{"formula": "Al2TeSe", "case": "neutral vacancy on the Te sublattice (V_Te) in a sheet, 36-atom supercell", "xc": "r2SCAN", "remark": "doubtful", "ionization potential (IP) [eV]": 5.48}
{"formula": "Bi2O2S", "sg": "Fmmm", "case": "neutral Bi vacancy, 25-atom cell", "xc": "optB88-vdW", "remark": "doubtful: the moment doesn't fit the electron count, so bands are partly filled on this k-mesh", "total magnetization of the cell [μ_B]": 0.605, "maximum spin magnetic moment on a single atom [μ_B]": 0.068}
{"formula": "GeSiO4", "sg": "P2_1", "xc": "vdW-DF-C09", "remark": "doubtful: it includes the strain energy of another functional's geometry", "heat of formation [eV atom⁻¹]": -2.13}
{"formula": "In3Sb3Se2STe6", "case": "two-dimensional (2D) nanosheet", "xc": "PBE", "remark": "doubtful: it includes the strain energy of another functional's geometry", "E_mix (reference: InSbSeTe2 and InSbSTe2 sheets of the same type) [meV/atom]": -0.561}
{"formula": "NbWS4", "sg": "P-6m2", "case": "neutral vacancy on the Nb sublattice (V_Nb), 24-atom supercell, elemental reference states", "xc": "PET-MAD-S 1.6 (machine-learned potential)", "remark": "doubtful: it includes the strain energy of another functional's geometry", "defect formation energy [eV]": 5.90}
{"formula": "InGa5As2P4", "sg": "P1", "xc": "HSE06+D3(BJ)", "remark": "doubtful: it includes the strain energy of another functional's geometry", "mixing enthalpy with respect to Cmc21 Ga3AsP2 and Cmc21 In3AsP2 [meV/atom]": 8.130}
{"formula": "Li4CaN2", "sg": "I4_1/amd", "xc": "MACE-MPA-0+D3(BJ) (machine-learned potential)", "average volume per atom [Å3/atom]": 12.2}
{"formula": "In2GaSb3 (010) surface", "sg": "Imm2", "case": "20.3 Å slab", "xc": "HSE03", "ionization potential (IP) [eV]": 4.68}
{"formula": "PdNiSi2 (010) surface", "sg": "Pmn2_1", "case": "16.1 Å slab", "xc": "PBEsol", "E_vac − EF [eV]": 4.85}
{"formula": "zinc-blende gallium monophosphide (110) surface", "case": "9.6 Å slab", "xc": "MS2", "remark": "doubtful: it includes the strain energy of another functional's geometry", "surface energy γ [J m⁻²]": 0.89, "observed": "surface energy 1.5 J/m² (single crystal, (110) face, indentation bend fracture)"}
{"formula": "Hf3Ge3N8", "sg": "R3", "case": "S substitutional on N (S_N) (next to 3 Ge), 1 in every 16 substituted", "xc": "PBE", "remark": "doubtful", "substitution energy [eV]": 0.02}
{"formula": "Ga3NSb2 (100) surface", "sg": "I-4m2", "case": "3.9 Å slab", "xc": "r2SCAN", "calculated band gap [eV]": 0.00}
{"formula": "cassiterite (tin(IV) oxide)", "xc": "PBE0@PBE", "calculated direct band gap [eV]": 3.442, "observed": "band gap 3.6 eV (tetragonal)"}
{"formula": "In", "sg": "Im-3m", "case": "(111) surface, 5.5 Å film", "xc": "WC", "remark": "doubtful: it includes the strain energy of another functional's geometry", "surface energy γ [J m⁻²]": 0.45, "observed": "In (I4/mmm): mean surface energy 0.63 J/m² (generally measured just below the melting point)"}
{"formula": "sodium iodide (NaI)", "sg": "F-43m", "xc": "PBE", "bulk elastic modulus [GPa]": 11, "observed": "NaI (Fm-3m): bulk modulus 16.1 GPa (295 K, average of room-temperature measurements in Landolt-Börnstein)"}
{"formula": "orthorhombic tridymite (silicon(IV) oxide)", "sg": "C222_1", "case": "(110) face, 13.2 Å slab", "xc": "HSE06", "calculated direct band gap [eV]": 3.175, "observed": "bulk SiO2 (P42/mnm): optical gap 8.75 eV (single crystal, 290 K, optical absorption threshold)"}